According to HSE06, Na2SrSe2 (P-3m1) ((11-20) in-plane biaxial strain of +1%) has a computed smallest direct gap of 3.262 eV, a hole mass (harmonic mean over directions) of 0.712 m_e, an energy relative to the unstrained cell of 0.865 meV/atom and a mean in-plane stress, positive in tension of 0.612 GPa.
According to r²SCAN, Ca2OPo (P4/nmm) has a computed smallest direct gap of 2.169 eV.
According to evGW0@r2SCAN, Mg2SSe (I41/amd) has a computed smallest direct gap of 3.930 eV.
At the HSE06 level, ordered CsBa0.5Sr0.5TeF (P4mm) (under 6 GPa) shows a computed smallest direct gap of 1.831 eV.
According to HSE06, ordered Cd0.25Hg0.5Zn0.25Te (I-4) has a computed smallest direct gap of 0.804 eV.
At the LDA level, ordered Sn0.5Ge0.5O2 (Cmmm) (+2.4% (100) biaxial strain, out-of-plane dimension fixed) shows a computed smallest direct gap of 0.435 eV.
According to HLE16, Cs2InBiI6 (Fm-3m) has a computed smallest direct gap of 1.204 eV.
At the LDA level, YAu3O6 (P-1) (on the lattice of ScAu3O6) shows a computed smallest direct gap of 1.162 eV.
According to HSE06, Sb4GaAs5 (I-4) has a computed smallest direct gap of 0.741 eV.
At the r2SCAN+D3(BJ) level, GaAl2As3 (P3m1) shows a computed smallest direct gap of 1.620 eV.
According to DD-PBE0, BaLi2GeS4 (I-42m) has a computed smallest direct gap of 3.511 eV. In the lab, it shows a band gap of 3.66 eV (powder).
According to r2SCAN+rVV10, RbSeO2F (P21/m) ((001) in-plane biaxial strain of -0.8%) has a computed smallest direct gap of 4.135 eV.